First-principles data

- ordered Ge$_{0.5}$Si$_{0.5}$O$_{2}$ (space group #65), +2.4% uniaxial deformation along [100]: r2SCAN meta-GGA static dielectric constant ε$_{0}$ 13
- GeCO$_{4}$ (space group #216): DFT (PBE) static dielectric constant ε$_{0}$ 7
- chalcopyrite BeSiAs$_{2}$ (space group #122): DFT (PBEsol) (remark: doubtful) static dielectric constant ε$_{0}$ 12
- MgZnO2 (space group R-3m): DFT (PBEsol) static dielectric constant ε$_{0}$ 16
- Al$_{2}$GaInSc$_{8}$N$_{12}$ (space group #2), (001) in-plane biaxial strain of -4.5%: r2SCAN meta-GGA (remark: doubtful) static dielectric constant ε$_{0}$ 35
- ordered Ga$_{0.5}$Sc$_{0.5}$BN$_{2}$ (space group #8): DFT (PBEsol) static dielectric constant ε$_{0}$ 17
- MgO (space group Fm-3m): DFT (PBEsol) static dielectric constant ε$_{0}$ 10 [expt.: static permittivity 9.8 (bulk)]
- CdI2-type magnesium iodide: PBE+D3(BJ) static dielectric constant ε$_{0}$ 8
- rock-salt rubidium chloride: r2SCAN meta-GGA static dielectric constant ε$_{0}$ 5 [expt.: static permittivity 5 (at 2 MHz)]
- NaCl-type silver chloride, -1.5% uniaxial deformation along [110]: DFT (PBEsol) static dielectric constant ε$_{0}$ 12 [expt.: unstrained AgCl (rock salt (B1), Fm-3m): static permittivity 12.3 (at 1 MHz)]
- CuBS2 (space group I-42d), -1.2% biaxial strain in the (001) plane: DFT (PBEsol) static dielectric constant ε$_{0}$ 10
- hexagonal lanthanum oxide, (11$\bar{2}$0) in-plane biaxial strain of -3%: DFT (PBEsol) static dielectric constant ε$_{0}$ 24 [expt.: unstrained La2O3 (P-3m1): static permittivity 30 (approximate)]
- beta-gallium(II) sulfide (space group #194), -0.75% uniaxial deformation along [1$\bar{1}$00]: PBE+D3(BJ) static dielectric constant ε$_{0}$ 9 [expt.: unstrained GaS (P63/mmc): static permittivity 8.63 (average over crystal directions)]
- ordered Al$_{0.5}$Ga$_{0.5}$N (space group #166): DFT (PBEsol) static dielectric constant ε$_{0}$ 30
- Al2PAs (space group P-4m2), +2% uniaxial strain along [110]: DFT (PBEsol) (remark: doubtful) static dielectric constant ε$_{0}$ 11
- antifluorite lithium sulfide (space group #225), (001) in-plane biaxial strain of -2%: AM05 static dielectric constant ε$_{0}$ 7
- PtNa$_{2}$H$_{6}$ (space group #225): DFT (PBEsol) static dielectric constant ε$_{0}$ 7
- rutile-type zinc fluoride, +1.6% uniaxial deformation along [100]: DFT (PBEsol) static dielectric constant ε$_{0}$ 8
- Na6SbBi (space group P-6m2): r2SCAN meta-GGA (remark: doubtful) static dielectric constant ε$_{0}$ 14
- zinc germanium nitride (ZnGeN$_{2}$) (space group #33), using the ZnSiN$_{2}$ cell parameters: DFT (PBE) static dielectric constant ε$_{0}$ 9
- ordered W$_{0.5}$Mo$_{0.5}$SeTe (space group #156), (0001) plane strained biaxially by +2.25%, remaining dimensions unchanged: PBE+D3(BJ) (remark: doubtful) static dielectric constant ε$_{0}$ 17
- MgKP (space group #129), (110) in-plane biaxial strain of -1.5%: DFT (PBEsol) static dielectric constant ε$_{0}$ 11
- ordered Sn$_{0.5}$Ge$_{0.5}$O$_{2}$ (space group #13), (100) plane strained biaxially by -3.6%, remaining dimensions unchanged: DFT (PBEsol) static dielectric constant ε$_{0}$ 14
- ordered MgSe$_{0.25}$Te$_{0.75}$ (space group #6): DFT (PBEsol) static dielectric constant ε$_{0}$ 8